Calculated properties

Cl3 N1 Y2 [P2_1/m] by DFT-HSE06 → computed direct gap Eg^dir 4.25 eV, ρ 3.46 g/cm³, energy relative to competing phases 32 meV/atom
Br12 Cs4 Sn3 [R-3m] by DFT-HSE06 → computed direct gap Eg^dir 0.99 eV
Cl8 Fe3 [C2] by DFT-r2SCAN → computed direct gap Eg^dir 1.01 eV
Cl6 Mg1 Mn2 [Pnnm] by r²SCAN+U+rVV10 → computed direct gap Eg^dir 4.38 eV
Cs2AgLaCl6 [Fm-3m] by DFT-HSE06 → computed direct gap Eg^dir 5.56 eV
BaSb2O4 [Pbcn] by DFT-HSE06 → computed direct gap Eg^dir 2.89 eV
Au1 Na1 S2 Zn1 [Pccm] by DFT-HSE06 → computed direct gap Eg^dir 3.60 eV
Hf2 O6 Sn1 [Pbcn] by r²SCANh → computed direct gap Eg^dir 5.56 eV, computed E_gap with SO coupling 5.56 eV, ρ 8.74 g/cm³, energy relative to competing phases 28 meV/atom
beta-TiCl3 [P6_3/mcm] by HSE06+D3 → computed direct gap Eg^dir 2.47 eV, ρ 2.72 g/cm³; vs experiment: TiCl3 (phase not stated): density = 2.6 g/cm³
UO2(OH)2·H2O [Ima2] by DFT-HSE06 → computed direct gap Eg^dir 4.00 eV
rock-salt CsF [Fm-3m] by PBE0 → computed direct gap Eg^dir 8.29 eV, ρ 4.52 g/cm³; vs experiment: density = 4.638 g/cm³ (NaCl structure, 298 K, X-ray density, X-ray diffraction)
B1 O3 Rb3 [P-62m] by rev-vdW-DF2 → computed direct gap Eg^dir 0.95 eV
LiVSi2O6 clinopyroxene [C2/c] by r²SCANh → computed direct gap Eg^dir 2.61 eV, ρ 3.39 g/cm³
Cu2GeBr4 [Cmmm] by r²SCAN+rVV10 → computed direct gap Eg^dir 1.28 eV
Fe2 O4 Pb1 [Ama2] by r²SCAN+U → computed direct gap Eg^dir 3.14 eV
Cl2 I1 Lu3 O3 [C2/m] by DFT-HSE06 → computed direct gap Eg^dir 5.47 eV
Li2 O2 [P2_1/c] by DFT-HSE06 → computed direct gap Eg^dir 5.24 eV; vs experiment: Li2 O2 (P63/mmc): optical gap = 3.0 eV (powder, 295 K, UV/Vis diffuse reflectance)
rocksaline MgWN2 by DFT-HSE06 → computed direct gap Eg^dir 2.41 eV
Ca1 F7 V1 [Imma] by DFT-HSE06 → computed direct gap Eg^dir 3.57 eV
Ca1 Cu2 Ge1 Se4 [I-42m] by DFT-PBE → computed direct gap Eg^dir 0.50 eV
As5 K3 O9 [P31m] by DFT-r2SCAN → computed direct gap Eg^dir 3.55 eV
Li1 Mn1 Mo2 O11 Re1 [P3] by r²SCAN+U → computed direct gap Eg^dir 2.90 eV
Ga1 Ge1 Te1 [R-3m] by r²SCAN+rVV10 → computed direct gap Eg^dir 0.53 eV
As1 Mn2 Na1 Te1 [P4mm] by DFT-r2SCAN → computed direct gap Eg^dir 1.18 eV
O5 P1 Ti1 V1 [C2/c] by DFT-r2SCAN → computed direct gap Eg^dir 0.84 eV
F6 Hg1 Pb2 [I4/mmm] by r²SCAN+rVV10 → computed direct gap Eg^dir 3.87 eV
As1 Os1 Sb1 [P2_1/c] by DFT-HSE06 → computed direct gap Eg^dir 1.24 eV
Ac3 Se3 Sn1 [C2] by DFT-HSE06 → computed direct gap Eg^dir 0.66 eV
Ba1 O3 Si1 [I-4] by DFT-HSE06 → computed direct gap Eg^dir 5.71 eV
brannerite-type CdV2O6 by DFT-HSE06 → computed direct gap Eg^dir 3.68 eV
beta-NaCaAlF6 by PBE0 → computed direct gap Eg^dir 10.27 eV, ρ 2.87 g/cm³, energy relative to competing phases -10 meV/atom
F1 Tl1 [Cmcm] by DFT-PBE → computed direct gap Eg^dir 3.43 eV